{"compound": "Al", "space_group": "Im-3m", "measured": "Al (Fm-3m): volume 16.41 Å³/atom (diffraction)", "method": "PET-OMat-S (machine-learned potential)", "cell volume per atom [Å³ per atom]": 17.1}
{"compound": "monoclinic PdAuAg₂Bi₆", "space_group": "P2", "method": "SCAN+rVV10", "electronic DOS in a window of about ±0.2 eV centered on the Fermi energy [states/eV per atom]": 0.407}
{"compound": "tetragonal ZrRhAl₅", "space_group": "P4/mmm", "method": "PET-OMAD-S (machine-learned potential)", "arithmetic mean of the Voigt and Reuss shear moduli [GPa]": 66.86, "E_Hill [GPa]": 166.7, "c11 [GPa]": 205.9, "c12 [GPa]": 48.77, "c13 [GPa]": 68.04, "c33 [GPa]": 206.9}
{"compound": "monoclinic YIn₄", "space_group": "P2₁/m", "method": "PBEsol", "calculated density [g/cm^3]": 7.524, "average nearest-neighbor distance ⟨dNN⟩ [angstrom]": 3.169, "a [angstrom]": 4.436, "b [angstrom]": 4.531, "lattice parameter c [angstrom]": 12.23, "∠(a, c) of the conventional cell [°]": 100.2}
{"compound": "tetragonal Ca₂ReO₄", "space_group": "I4/mmm", "method": "r2SCAN+rVV10", "electronic DOS in a window of about ±0.2 eV centered on the Fermi energy [states/eV per atom]": 0.262}
{"compound": "tetragonal ZrPd", "space_group": "P4/nmm", "method": "PBEsol", "remark": "doubtful: differences from other cells or methods may come from unequal k-meshes, smearings or other settings", "c44 [GPa]": 65.51}
{"compound": "tetragonal Fe₅CoPd₂Ni₂", "space_group": "P4/mmm", "system": "+2% equibiaxial strain in (001), other strain components zero", "method": "HSE06", "remark": "doubtful: it relaxed to a cell whose proportions differ from the given one's by over 8%", "net spin moment [μB/atom]": 2.11}
{"compound": "monoclinic Co₆PtNi", "space_group": "C2/m", "system": "under uniaxial strain of +2.4% in the [100] direction", "method": "PBEsol", "longest Ni–neighbour distance in the first coordination sphere [angstrom]": 2.550, "⟨ε⊥⟩ [%]": -0.773}
{"compound": "rhombohedral cobalt sesquisulfide (Co₂S₃)", "space_group": "R-3c", "method": "HSE06", "remark": "doubtful", "calculated band gap Eg [eV]": 0.61}
{"compound": "monoclinic ScInC₃N₆", "space_group": "Cm", "method": "r2SCAN", "median photon energy of the optical transitions [eV]": 6.373}
{"compound": "Y2RePt3Si4", "space_group": "P-4m2", "method": "HISS", "electronic DOS in a window of about ±0.2 eV centered on the Fermi energy [states/eV per atom]": 0.252}
{"compound": "Mo3NP", "space_group": "Cmcm", "method": "PBEsol", "calculated density [g/cm^3]": 8.881, "average nearest-neighbor distance ⟨dNN⟩ [angstrom]": 2.151, "a [angstrom]": 3.180, "b [angstrom]": 10.30, "lattice parameter c [angstrom]": 7.597, "average distance from the Mo site to its 2 nearest neighbors [angstrom]": 2.097}
{"compound": "HfFe2", "space_group": "Fd-3m", "system": "spins parallel", "measured": "HfFe2 (MgCu2 type, Fd-3m): saturation moment per atom 0.973 μB", "method": "r2SCAN", "net spin moment [μB/atom]": 1.24}
{"compound": "Ge4SPoTe2", "space_group": "Fmm2", "system": "+1.6% biaxial strain in the (001) plane", "method": "SCAN", "calculated band gap Eg [eV]": 0.19}
{"compound": "monoclinic Cu₂SiSe₃", "space_group": "Cc", "system": "+2.25% equibiaxial strain in (010), other strain components zero", "method": "r2SCAN", "electron band mass [mₑ]": 0.11}
{"compound": "tetragonal Ge₂Zn₂STe₃", "space_group": "P4/mmm", "method": "SevenNet-0 (machine-learned potential)", "cell volume per atom [Å³ per atom]": 24.3}